DFT results

Y3Au4Zn2 (space group Amm2, #38) was studied in r2SCAN, where its V/N equals 21 Å^3/atom.

Within r2SCAN, Ba2ZnF6 (space group I4/mmm, #139) is found to have a V/N of 15 Å^3/atom.

Within r2SCAN, Ca2GaSbN4 (space group Pmn21) is found to have a V/N of 15 Å^3/atom.

Within r2SCAN+U, alpha-CoV2O6 (space group C2/m, #12) is found to have a V/N of 11 Å^3/atom. Experiment gives CoV2O6 (C2) a volume of 11.12 Å³/atom (diffraction).

Within r2SCAN, orthorhombic CaZrO3 is found to have a V/N of 13 Å^3/atom. Measurements on CaZrO3 (Pnma) find a volume of 12.87 Å³/atom (diffraction).

La8Ge5Se (space group I-4, #82) was studied in r2SCAN, where its V/N equals 29 Å^3/atom.

Hf2TiN3 (space group I4/mmm) was studied in r2SCAN, where its V/N equals 11 Å^3/atom.

K2LiSb (space group Cmcm) was studied in r2SCAN+rVV10, where its V/N equals 35 Å^3/atom.